Calculated properties

Formula; Space group; Case; observed; Method; Remark; Result
Pb4SSe2Te; Pmmm; -; -; PET-OMat-S (machine-learned potential); -; average volume per atom 30.6 Å3/atom
ZrRbCsCl6; #216; -; -; PET-OMat-S (machine-learned potential); -; average volume per atom 33.2 Å3/atom
Sn3SiGeC3; #160; -; -; HSE06; -; calculated E_g^dir 0.225 eV
Sn4PbSeTe4; #107; (110) face, 12.8-Å-thick slab; -; PBE; -; EA 3.69 eV
tetragonal SnO; -; free-standing 2D crystal, 1-layer-thick film; SnO (P4/nmm): ionisation energy = 4.65 eV (film, p-type, measured in air, photoelectron spectroscopy in air); PBEsol; -; VBM depth below vacuum 5.46 eV
NiCeAs; #194; (11-20) face, 8.1-Å-thick slab; -; SevenNet-0 (machine-learned potential); -; surface energy σ 1.09 J m-2
OsSbS; #14; -; band gap = 1.2 eV (powder, 300 K, handbook value); PBEsol; -; calculated E_gap 1.13 eV
6H-ZnS; -; (10-10) face, 4.4-Å-thick slab; bulk ZnS (6H, P63mc): band gap = 3.84 eV; PBE0@PBE; -; calculated E_gap 2.51 eV
Al2CuMg; #63; (001) face, 10.6-Å-thick slab; -; rev-vdW-DF2; doubtful: it includes the strain energy of another functional's geometry; surface energy σ 1.50 J m-2
half-Heusler ZrNiSn; F-43m; (110) surface, 6.4 Å film; -; CHGNet 0.3.0 (machine-learned potential); -; surface energy σ 1.07 J m-2
Al3V3N8; P-6; neutral N vacancy (next to 3 Al), 28-atom cell, from the pure elements; -; PET-OMAD-S (machine-learned potential); -; formation enthalpy 2.19 eV
Sc4S3Se3; -; Pb substituting for Sc (next to 4 S and 2 Se) in a sheet, 1 in 8; -; PBE; doubtful; "M_tot per cell 0.109 Bohr magnetons; maximum spin magnetic moment on a single atom 0.016 Bohr magnetons"
PdTeSe; P3m1; (11-20) surface, 9.8 Å film; -; r2SCAN; -; WF 4.70 eV
ordered AlSe0.5S0.5; #160; -; -; PBE0@PBE; -; calculated E_gap 2.63 eV
LiAgCl2; #166; (10-10) face, 8.6-Å-thick slab; -; HSE03; -; calculated E_gap 3.08 eV
PtPdSTe; #160; free-standing 2D crystal, number of layers: 4; -; rev-vdW-DF2; doubtful; WF 5.75 eV
ordered Ta1.5Nb0.5O5; #38; V_Ta⁰ (site 3 of 3), relative to the pure elements, supercell of 28 atoms; -; PBEsol; -; formation enthalpy 18.50 eV
ordered Sr0.25Ca0.75Mg2; #156; -; -; PET-MAD-S 1.6 (machine-learned potential); -; average volume per atom 29.5 Å3/atom
ZrS2; #164; -; -; PBE+D3(BJ); -; average volume per atom 21.8 Å3/atom
Co; #227; (001) face, 7.6-Å-thick slab; -; PBE; -; "electronic density of states near the Fermi level (within about 0.2 eV) 1.257 states/eV per atom; spin polarization near the Fermi level -74.59 %; maximum spin magnetic moment on a single atom 1.907 Bohr magnetons"
CuAl2; #10; (001) face, 13.1-Å-thick slab; -; MACE-MPA-0 (machine-learned potential); -; surface energy σ 0.87 J m-2
AlN; -; (10-10) film, about 8 Å thick; -; HSE06@PBE; -; calculated E_gap 3.83 eV
alpha-CsCl; -; (110) face, 11.5-Å-thick slab; -; SevenNet-0 (machine-learned potential); -; surface energy σ 0.12 J m-2
ordered Ga0.8Al0.2Sb; #160; (11-20) face, 8.8-Å-thick slab; Ga0.8Al0.2Sb (alloy, F-43m): band gap = 0.94 eV (300 K, cast ingot, p-type 8.6e17 to 2.8e18 cm-3, optical); PBE; -; calculated E_gap 0.61 eV
MoW2Si6; #21; (001) face, 19.8-Å-thick slab; -; PET-OMAD-S (machine-learned potential); -; surface energy σ 1.90 J m-2
TaYSi2; #26; -; -; RPBE; doubtful: it includes the strain energy of another functional's geometry; enthalpy of formation -0.48 eV/atom
In2LuGaO6; #146; -; -; PBE0; doubtful: it includes the strain energy of another functional's geometry; energy of mixing ΔE_mix (reference states: GaIn3O6 and GaLu3O6, both in space group R3) 4.562 meV atom⁻¹
fcc Au; -; -; shear modulus = 28 GPa (fcc, 293 K), Young's modulus = 79 GPa (annealed), C11 = 186 GPa (single crystal, 298 K, adiabatic), C12 = 157 GPa (fcc, single crystal, 298 K), C44 = 42 GPa (fcc), Poisson's ratio = 0.44 (polycrystal, 295 K); EAM (force field); -; "VRH shear modulus G 27.53 GPa; E_Hill 78.30 GPa; elastic constant C11 186.5 GPa; elastic constant C12 157.5 GPa; elastic constant C44 42.21 GPa; Voigt-Reuss-Hill Poisson ratio ν_VRH 0.422"
open-framework Si (Si24); -; Si_i⁰, 36-atom supercell; -; SCC-DFTB (tight binding); -; "M_tot per cell 0.000 Bohr magnetons; maximum spin magnetic moment on a single atom 0.000 Bohr magnetons"
NbVO4; #113; (100) face, 4.7-Å-thick slab; -; RPBE; -; "electronic density of states near the Fermi level (within about 0.2 eV) 0.404 states/eV per atom; spin polarization near the Fermi level 99.99 %; maximum spin magnetic moment on a single atom 1.769 Bohr magnetons"
W3S5Te; #8; free-standing 2D crystal, number of layers: 2; -; HSE06@PBE; doubtful; VBM depth below vacuum 4.59 eV
SnSb2Te4; #166; free-standing 2D crystal, 1-layer-thick film; -; vdW-DF2; -; VBM depth below vacuum 5.15 eV